r2SCAN+D3(BJ) predicts that Zr3S5Te in P3m1 has a calculated bandgap of 0.0 eV.

MS1 predicts that geikielite (magnesium titanium trioxide) in No. 148 (under uniaxial strain of -3% in the [0001] direction) has an energy difference ΔE with respect to the unstrained lattice of 7.338 meV per atom and a σ (uniaxial, tension positive) of -7.570 GPa.

PET-MAD-S 1.6 (machine-learned potential) predicts that Ge<sub>4</sub>RuP<sub>4</sub> in No. 1 (+3% equibiaxial strain in (001), other strain components zero) has an energy difference ΔE with respect to the unstrained lattice of 23.21 meV per atom and a mean in-plane stress (negative in compression) of 6.472 GPa.

MACE-MPA-0 (machine-learned potential) gives Ti2IrAg in P4/mmm (on the lattice of Sc2IrAg) a minimum optical phonon frequency ω<sub>min</sub> at the Γ point (imaginary modes negative) of -76.52 cm^-1.

PBEsol+D3(BJ) gives Cd2SeS in Cmmm a calculated bandgap of 0.8 eV.

r2SCANh predicts that Ga3AlAs3Sb in R3m (+1.2% shear strain between [0001] and [1-100]) has a calculated minimum direct energy gap of 0.786 eV.

PET-OMat-S (machine-learned potential) gives MnAgGa intermetallic in No. 194 a minimum optical phonon frequency ω<sub>min</sub> at the Γ point (imaginary modes negative) of 30.62 cm^-1.

HSE gives Pb4SSe2Te in C2/m (remark: doubtful) a CBM effective mass of 0.15 m0.

GGA-PBEsol gives Hf<sub>2</sub>ZrGa<sub>3</sub>Al<sub>6</sub> intermetallic in No. 69 (+1.6% equibiaxial strain in (001), other strain components zero) (remark: without LO-TO splitting) an ω<sub>max</sub>(Γ) of 313 cm^-1.

LAK gives L10 CoPt in No. 123 (under uniaxial strain of -1.2% in the [110] direction) a total magnetic moment per atom of 1.2 Bohr magnetons per atom. In the lab, unstrained CoPt (P4/mmm) shows a net moment of 1.2 μB/atom.

r²SCAN predicts that Mg₂LiCuV₂O₈ in Amm2 has a mean interatomic distance between lithium and its 4 nearest neighbouring atoms of 2.008 Å.

GGA-PBEsol gives Ca<sub>2</sub>InSbO<sub>6</sub> in No. 12 a polycrystalline transverse sound velocity of 3.414 km s⁻¹ and an elastic-constant Debye temperature T<sub>D</sub> of 488.4 K.